{"formula": "Zn₄InGaO₇", "sg": "P6₃/mmc, no. 194", "case": "+1.2% equibiaxial strain in (0001)", "xc": "PBE", "(0001) out-of-plane strain [%]": -1.024}
{"formula": "beta-cobalt aluminide", "case": "[111] axis strained uniaxially by +2%", "xc": "r2SCAN", "V/N [Å3/atom]": 11.4}
{"formula": "BaSrHfTiO₆", "sg": "Pmmm, no. 47", "xc": "PBEsol", "distance from barium to the furthest atom in its first coordination sphere [angstrom]": 2.873}
{"formula": "L12 Pt3Pb", "sg": "Pm-3m", "case": "on the lattice of Pt3Sn", "xc": "PBEsol", "nearest-neighbor distance averaged over all atoms [angstrom]": 2.833, "average Pb-site bond length (12 nearest neighbors) [angstrom]": 2.833}
{"formula": "MnP-type NiSi", "sg": "Pnma", "case": "+3% biaxial strain in the (001) plane, other dimensions held", "xc": "GFN1-xTB (tight binding)", "remark": "doubtful: it relaxed to a cell whose proportions differ from the given one's by over 8%; without LO-TO splitting", "highest optical phonon frequency at Γ [cm⁻¹]": 269, "measured": "NiSi (Pnma): highest zone-centre phonon = 398 cm⁻¹ (film, Raman scattering at room temperature)"}
{"formula": "YNbO4", "sg": "P-4m2", "case": "at 4 GPa", "xc": "PBE", "V/N [Å3/atom]": 11.4, "measured": "YNbO4 (C2/c) at ambient pressure: volume = 12.36 Å³/atom (diffraction)"}
{"formula": "LaSb₅O₁₂", "sg": "R3̄m, no. 166", "case": "-1.2% equibiaxial strain in (0001)", "xc": "PBEsol", "lattice parameter along the a axis [angstrom]": 7.233, "c lattice constant [angstrom]": 16.64, "ρ [g/cm3]": 6.211, "nearest-neighbor distance averaged over all atoms [angstrom]": 2.020, "smallest first-neighbour distance of oxygen [angstrom]": 1.980, "distance from oxygen to the furthest atom in its first coordination sphere [angstrom]": 1.997, "measured": "unstrained LaSb5O12 (R-3m): a = 7.271, c = 16.467 Å (single crystal, 295 K, single-crystal XRD)"}
{"formula": "NaMgBi", "sg": "P4/nmm, no. 129", "xc": "PBEsol", "lowest zone-centre optic mode frequency (negative when imaginary) [cm⁻¹]": 54.96}
{"formula": "Hf₂SnNbO₈", "sg": "Amm2, no. 38", "xc": "PW91", "remark": "doubtful", "density of states N(E) averaged over approximately EF ± 0.4 eV [states/eV per atom]": 0.219}
{"formula": "Ba2ZrTiO6", "sg": "P4/mmm", "case": "-1.5% biaxial strain in the (110) plane", "xc": "PBE", "V/N [Å3/atom]": 13.8}
{"formula": "inverse perovskite Lu₃InN", "xc": "PBE", "lowest zone-centre optic mode frequency (negative when imaginary) [cm⁻¹]": 104.8}
{"formula": "Al₃PAsSb", "sg": "Imm2, no. 44", "xc": "PBEsol", "ρ [g/cm3]": 3.557, "nearest-neighbor distance averaged over all atoms [angstrom]": 2.468, "lattice parameter along the a axis [angstrom]": 4.084, "unit cell dimension b [angstrom]": 4.086, "c lattice constant [angstrom]": 17.27, "average Al-site bond length (4 nearest neighbors) [angstrom]": 2.501}
{"formula": "germanium selenide (GeSe)", "case": "2D sheet, +0.8% in-plane uniaxial strain perpendicular to the shortest lattice vector", "xc": "HSE06@PBE", "calculated band gap Eg [eV]": 2.93}
{"formula": "MnO2", "sg": "Fd-3m", "xc": "HSE06", "maximum site-projected spin moment [Bohr magnetons]": 3.093, "measured": "MnO2 (P42/mnm): ordered moment = 2.34 μB (for Mn)"}
{"formula": "Mg₃Ga₂N₄", "sg": "C2/c, no. 15", "xc": "PBE", "directional harmonic mean hole mass ⟨1/mh*⟩⁻¹ [mₑ]": 0.374}
{"formula": "CaBaZr2O6", "sg": "P4mm", "xc": "PBE0@PBE", "calculated band gap Eg [eV]": 5.61}